Calculated properties

In experiments on bulk Mg2Ge (Fm-3m), the band gap is 0.57 eV (optical indirect gap).
Q: What does HSE06@PBE give for the (111) surface of antifluorite Mg2Ge (space group Fm-3m) (14.8 Å film)?
A: The calculated band gap is 0.9 eV.

Q: What does r2SCAN+SOC give for Al4HfZrC5 (space group R3m)?
A: The calculated band gap is 0.0 eV.

As measured, bulk InTe (I4/mcm) has a band gap of 0.22 eV (polycrystal, optical absorption).
Task: estimate the HSE03 result for the (101) face of indium monotelluride (InTe) (space group I4/mcm) (10.7 Å thick).
Answer: calculated band gap 0.0 eV

Task: estimate the r2SCAN result for Al2NAs (space group P3m1).
Answer: calculated band gap 0.0 eV

Task: estimate the PBE result for CuBiTeSe (space group Pmc2_1).
Answer: calculated band gap 0.0 eV

Q: What does SCAN give for BaSrNb2O6 (space group P4/mmm)?
A: The calculated band gap is 0.0 eV.

Measurements on bulk NbC0.5 (alloy, orthorhombic) find a band gap of 0 eV (a metal, no gap).
Q: What does PBEsol give for the (10-10) face of niobium subcarbide (Nb2C) (space group P-3m1) (10.8 Å thick)?
A: The calculated band gap is 0.0 eV.

Q: What does WC give for wurtzite tin carbide (space group P6_3mc)?
A: The calculated band gap is 0.7 eV.

Q: What does HSE06@PBE give for an isolated sheet of InGaSSe (space group P3m1) (number of layers: 2)?
A: The calculated band gap is 1.9 eV.

In experiments on Si3N4 (amorphous), the band gap is 5.0 eV (stoichiometric).
Task: estimate the HSE06 result for beta-silicon nitride (space group P6_3/m).
Answer: calculated band gap 5.8 eV

Task: estimate the HSE06@PBE result for InGaS2 (space group P6_3mc).
Answer: calculated band gap 1.8 eV

Q: What does PBEsol give for a (010) slab of zirconium monosilicide (ZrSi) (~8 Å thick)?
A: The calculated band gap is 0.0 eV.

Task: estimate the PBEsol0 result for Ga3Al2InN6 (space group P31m).
Answer: calculated band gap 4.0 eV

Task: estimate the PBE result for the CoCu3 (001) surface (space group C2/c) (3.5 Å thick).
Answer: calculated band gap 0.0 eV

Experimentally, Al0.5In0.5P (alloy, F-43m) has a smallest direct gap of 2.61 eV (film, 6e+17 carriers per cm³, p-type cladding layer in laser structure, photoreflectance).
Q: What does PBEsol give for the CuPt-type InAlP2 (11-20) surface (8.0 Å thick)?
A: The calculated band gap is 1.4 eV.

Q: What does HSE06@PBE give for the PbZnS2 (010) surface (space group Cm) (3.7 Å thick)?
A: The calculated band gap is 3.5 eV.

Q: What does LDA give for the MgYGa (10-10) surface (space group P-62m) (18.5 Å thick)?
A: The calculated band gap is 0.0 eV.

Q: What does SCAN give for RuRh2Al3 (space group P-3m1)?
A: The calculated band gap is 0.0 eV.

Task: estimate the PBEsol result for the (110) surface of TaZrCN (space group P4/mmm) (9.0 Å film).
Answer: calculated band gap 0.0 eV

Task: estimate the PBE result for a (0001) film of SrCd2P2 (about 15 Å thick (on the ordered crystal's own axes), with Mg for the outermost Cd).
Answer: calculated band gap 1.1 eV

As measured, bulk CuBr (F-43m) has a band gap of 2.94 eV (298 K).
Q: What does RPBE give for the zinc-blende cuprous bromide (110) surface (11.9 Å thick)?
A: The calculated band gap is 1.5 eV.

In experiments on BaS2 (C2/c), the band gap is 2.72 eV (nanostructure, diffuse reflectance).
Task: estimate the PBEsol result for the (001) face of barium disulfide (BaS2) (space group Cmcm) (15.0 Å thick).
Answer: calculated band gap 0.8 eV

When BN (R3m) is measured, the optical gap is 5.95 eV (3-layer polytype, 8 K, micro-photoluminescence).
Q: What does HSE06@PBE give for r-boron nitride (space group R3m)?
A: The calculated band gap is 5.4 eV.

Q: What does PW91 give for the (110) surface of Pb5SSe4 (space group I4/mmm) (12.1 Å film)?
A: The calculated band gap is 1.0 eV.

Measurements on GaS (hexagonal layered, P63/mmc) find an optical gap of 3.02 eV (few layers, film, 2 layers, UV-visible absorption spectroscopy).
Q: What does r2SCAN+D3(BJ) give for an isolated sheet of gallium(II) sulfide (GaS) (space group P6_3mc) (number of layers: 3)?
A: The calculated band gap is 2.2 eV.

Experimentally, In0.75Ga0.25P (P63mc) has a band gap of 1.6 eV (nanostructure, 10 K, photoluminescence assigned to band-to-band emission).
Q: What does RPBE give for In3GaP4 (space group P-43m)?
A: The calculated band gap is 0.6 eV.

When bulk AlAs (zinc blende, F-43m) is measured, the band gap is 2.2 eV (300 K).
Task: estimate the PBEsol result for the zinc-blende aluminum arsenide (110) surface (10.1 Å thick).
Answer: calculated band gap 0.7 eV

In the lab, ZnSe (F-43m) shows a band gap of 2.82 eV.
Q: What does HSE06 give for zinc-blende ZnSe (space group F-43m)?
A: The calculated band gap is 2.3 eV.

Q: What does PBE give for the γ-TiCu (001) surface (space group P4/nmm) (5.8 Å thick)?
A: The calculated band gap is 0.0 eV.

Q: What does PBE give for the (110) surface of MnFeNi (space group I4mm) (5.2 Å film) (remark: not the ground state)?
A: The calculated band gap is 0.0 eV.

Q: What does PBEsol give for the MnP-type chromium monophosphide (100) surface (7.9 Å thick) (remark: doubtful)?
A: The calculated band gap is 0.0 eV.

In experiments on bulk Ga2O3 (β, C2/m), the optical gap is 4.7 eV (single crystal, (100) face, UV transmission).
Task: estimate the PBEsol+D3(BJ) result for the monoclinic gallium(III) oxide (100) surface (11.9 Å thick).
Answer: calculated band gap 2.1 eV